Calculated properties

With DFT-PBEsol, we obtain for the neutral gallium vacancy in rhombohedral Li4Au2GaAs (R3m, no. 160) (pure-element reservoirs, 32-atom supercell) a formation energy of 1.54 eV.
Calculations on an ultrathin sheet of ZrTeSe with DFT-HSE06 yield an ionization energy of 5.02 eV.
Calculations on a neutral Nb-on-W antisite in NbWSSe3 (P3m1) (24-atom cell, from the pure elements) with vdW-DF2 (remark: doubtful: it includes the strain energy of another functional's geometry) yield a formation energy of -0.95 eV.
Calculations on Se substituting for P in SrHgPBr (Pmm2) (1 in 8) with DFT-PBE (remark: doubtful: the moment doesn't fit the electron count, so bands are partly filled on this k-mesh) yield a net spin magnetisation per cell of 0.819 μB and a max. atomic spin moment m_s of 0.088 μB.
Calculations on an ultrathin sheet of trigonal platinum disulfide (P-3m1, no. 164) (3-layer) with DFT-HSE06 yield a computed band gap E_g of 1.09 eV. Experimentally, PtS2 (1T layered, P-3m1) has a band gap of 1.03 eV (few layers, film, 3.8 nm, 77 K, STS).
With WC, we obtain for a sulfur-on-phosphorus substitution (site 1 of 2) in trigonal Al6P5N (P31m, no. 157) (1 of 15 replaced) a computed maximum gap around the Fermi energy of 1.557 eV and a computed highest occupied to lowest unoccupied eigenvalue gap of 0.000 eV.
With DFT (LDA), we obtain for alpha-manganese telluride(10-10) (P6_3/mmc, no. 194) (d_slab = 11.0 Å) (remark: not the ground state) a total magnetic moment per atom of 2.04 μ_B/atom.
Calculations on the (010) surface of Ge2N2O (Cmc21) (8.8 Å film) with DFT-PBE yield a computed lowest direct bandgap of 1.648 eV.